First-principles data

Calculations on Pt3BSi8P6 in P1 (middle pair) with BEEF-vdW yield a calculated maximum bandgap in the neighbourhood of the Fermi energy of 0.211 eV and a calculated HOMO-LUMO energy gap ΔE_HL of 0.061 eV.

Calculations on Sr2SnS3Se in Ama2, orthorhombic with TASK yield a calculated maximum bandgap in the neighbourhood of the Fermi energy of 3.388 eV and a calculated HOMO-LUMO energy gap ΔE_HL of 3.388 eV.

With HISS, we obtain for Sb_Se in a sheet of MoSSe (substitution level 1/12) a calculated maximum bandgap in the neighbourhood of the Fermi energy of 1.079 eV, a calculated HOMO-LUMO energy gap ΔE_HL of 0.809 eV, a total spin moment m_s of the cell of 1 μ_B and a largest atomic spin magnetic moment of 0.369 μ_B.

With vdW-DF2, we obtain for Te substituting for Po in Rb2PoBr6 in Fm-3m (1 in 4) a calculated maximum bandgap in the neighbourhood of the Fermi energy of 2.120 eV and a calculated HOMO-LUMO energy gap ΔE_HL of 2.120 eV.

With HSE06 hybrid DFT, we obtain for V_O^{×} (site 3 of 3) in Sr2Zn3O5 in Immm, orthorhombic (periodic cell with 50 atoms) a calculated maximum bandgap in the neighbourhood of the Fermi energy of 1.430 eV and a calculated HOMO-LUMO energy gap ΔE_HL of 1.430 eV.

With HSE06 hybrid DFT, we obtain for S substituting for O in Li6CoO4 in P42/nmc (1 in 16) a calculated maximum bandgap in the neighbourhood of the Fermi energy of 3.856 eV, a calculated HOMO-LUMO energy gap ΔE_HL of 3.856 eV, a total spin moment m_s of the cell of 12 μ_B and a largest atomic spin magnetic moment of 2.576 μ_B.

Calculations on Co substituting for Rh in LiZrRhSn in F-43m (1 in 8) with vdW-DF-C09 yield a calculated maximum bandgap in the neighbourhood of the Fermi energy of 1.118 eV and a calculated HOMO-LUMO energy gap ΔE_HL of 1.118 eV.

With HSE06 hybrid DFT, we obtain for Ag3PTe4 in Pmn21, orthorhombic (remark: doubtful) a calculated maximum bandgap in the neighbourhood of the Fermi energy of 0.752 eV.

Calculations on Zr_Cd in cadmium germanium diphosphide chalcopyrite (substitution level 1/16) with DFT (PBEsol) yield a calculated maximum bandgap in the neighbourhood of the Fermi energy of 0.578 eV and a calculated HOMO-LUMO energy gap ΔE_HL of 0.056 eV. In the lab, undoped CdGeP2 (I-42d) shows a band gap of 1.8 eV (0 K).

Calculations on Te_Sb (next to 3 Ga and 1 In) in InGa7P6Sb2 in Pm, monoclinic (substitution level 1/4) with r2SCAN+rVV10 yield a calculated maximum bandgap in the neighbourhood of the Fermi energy of 0.666 eV and a calculated HOMO-LUMO energy gap ΔE_HL of 0.000 eV.

With r2SCANh, we obtain for Zn_Ga (site 2 of 2) in BaGa4O7 in Pmn21, orthorhombic (substitution level 1/16) (remark: doubtful: the cell isn't fully relaxed) a calculated maximum bandgap in the neighbourhood of the Fermi energy of 3.344 eV, a calculated HOMO-LUMO energy gap ΔE_HL of 0.952 eV, a total spin moment m_s of the cell of 1 μ_B and a largest atomic spin magnetic moment of 0.431 μ_B.

With HSE12s, we obtain for a neutral In vacancy (site 7 of 7) in In7PAs4Sb2 in R3m (42-atom cell) (remark: doubtful: the moment doesn't fit the electron count, so bands are partly filled on this k-mesh) a calculated maximum bandgap in the neighbourhood of the Fermi energy of 0.391 eV, a calculated HOMO-LUMO energy gap ΔE_HL of 0.000 eV, a total spin moment m_s of the cell of 2 μ_B and a largest atomic spin magnetic moment of 0.558 μ_B.

Calculations on O_i^{×} in Mo2STe3 in P3m1, trigonal (periodic cell with 24 atoms) with MN15 (remark: doubtful) yield a calculated maximum bandgap in the neighbourhood of the Fermi energy of 1.402 eV and a calculated HOMO-LUMO energy gap ΔE_HL of 1.402 eV.

With DFT (PBEsol), we obtain for Ge substituting for O in rhombohedral BaTiO3 in R3m (1 in 21) (remark: doubtful) a calculated maximum bandgap in the neighbourhood of the Fermi energy of 1.181 eV. Experimentally, undoped BaTiO3 (P4mm) has a band gap of 3.1 eV (powder, diffuse reflectance).

Calculations on α-cristobalite GeO2 in P41212 with r2SCAN+rVV10 yield a calculated maximum bandgap in the neighbourhood of the Fermi energy of 4.137 eV and a calculated HOMO-LUMO energy gap ΔE_HL of 4.137 eV. Measurements on GeO2 (rutile, P42/mnm) find a band gap of 4.68 eV.

With sX-LDA, we obtain for In substituting for Ga in CuGaO2 in Pna21 (25% In) a calculated maximum bandgap in the neighbourhood of the Fermi energy of 1.442 eV and a calculated HOMO-LUMO energy gap ΔE_HL of 1.442 eV. Experimentally, CuGaO2 (Pna21) has an optical gap of 1.47 eV (at an unstated temperature, by diffuse reflectance, on a powder).

With HSE06+D3(BJ), we obtain for Hf3Se4Te2 in C2/m, monoclinic a calculated maximum bandgap in the neighbourhood of the Fermi energy of 0.478 eV and a calculated HOMO-LUMO energy gap ΔE_HL of 0.478 eV.

Calculations on Br_Cl in Ba3Tb2O5Cl2 in I4/mmm, tetragonal (substitution level 1/4) with HSE06 hybrid DFT (remark: doubtful) yield a calculated maximum bandgap in the neighbourhood of the Fermi energy of 3.740 eV.

With r2SCAN+rVV10, we obtain for F_O (4-fold site) in Zr3SiO8 in I-42m, tetragonal (substitution level 1/32) a calculated maximum bandgap in the neighbourhood of the Fermi energy of 4.251 eV and a calculated HOMO-LUMO energy gap ΔE_HL of 0.096 eV.

Calculations on cinnabar (mercury(II) sulfide) with DSH yield a calculated maximum bandgap in the neighbourhood of the Fermi energy of 2.442 eV and a calculated HOMO-LUMO energy gap ΔE_HL of 2.442 eV. In the lab, it shows a band gap of 2.0 eV (red form).

Calculations on Rb2CdNiF6 in Fm-3m, cubic with r2SCAN+rVV10 (remark: not the ground state) yield a calculated maximum bandgap in the neighbourhood of the Fermi energy of 2.992 eV and a calculated HOMO-LUMO energy gap ΔE_HL of 2.992 eV.

With r2SCAN meta-GGA, we obtain for Bi_Zr (site 1 of 2) in Zr3TiO8 in Cmmm, orthorhombic (substitution level 1/6) a calculated maximum bandgap in the neighbourhood of the Fermi energy of 1.328 eV and a calculated HOMO-LUMO energy gap ΔE_HL of 0.000 eV.

Calculations on Pb_Ga (site 5 of 7) in Ga7AlTe4Se4 in P3m1, trigonal (substitution level 1/21) with CAM-B3LYP (remark: doubtful) yield a calculated maximum bandgap in the neighbourhood of the Fermi energy of 1.126 eV and a total spin moment m_s of the cell of 1 μ_B.

With HSE06 hybrid DFT, we obtain for CaMg6VO8 in P4/mmm, tetragonal (remark: doubtful) a calculated maximum bandgap in the neighbourhood of the Fermi energy of 2.317 eV.